First-principles data

NaBiO3 (sodium bismuthate(V)) (space group R3c, rhombohedral) by HSE06 hybrid DFT → calculated band gap 1.42 eV; vs expt.: NaBiO3 (R-3): band gap 2.62 eV
MgGe (space group P4/mmm) by DFT (PBEsol) → calculated band gap 0.00 eV
Zn3BeSe4 (space group P-4m2, tetragonal) by HSE06 hybrid DFT → calculated band gap 2.67 eV
CdBeS2 (space group I-42d, tetragonal) by HSE06 hybrid DFT → calculated band gap 3.56 eV
CaV4O11 (space group C2/m) by HSE06 hybrid DFT → calculated band gap 3.41 eV
B2 PdCu by r2SCAN meta-GGA → calculated band gap 0.00 eV; vs expt.: band gap 0 eV (metallic, no gap)
NH4Na2Tl3Be2InAlF14 (space group P1) by HSE06 hybrid DFT → calculated band gap 4.54 eV
K3Bi2InS6 (space group C2/m, monoclinic) by HSE06 hybrid DFT → calculated band gap 2.48 eV